DFT results

Formula	Symmetry	expt.	Theory	Result
SrSe	Fm-3m	volume 30.23 Å³/atom (diffraction)	PET-OMat-S (machine-learned potential)	volume 31.3 Å³ per atom
rock-salt AlP	Fm-3m	-	SevenNet-l3i5 (machine-learned potential)	shear modulus (Hill average) 49.85 GPa; Young's modulus (Hill average) 128.6 GPa; elastic constant C11 191.9 GPa; elastic constant C12 57.02 GPa; elastic constant C44 40.65 GPa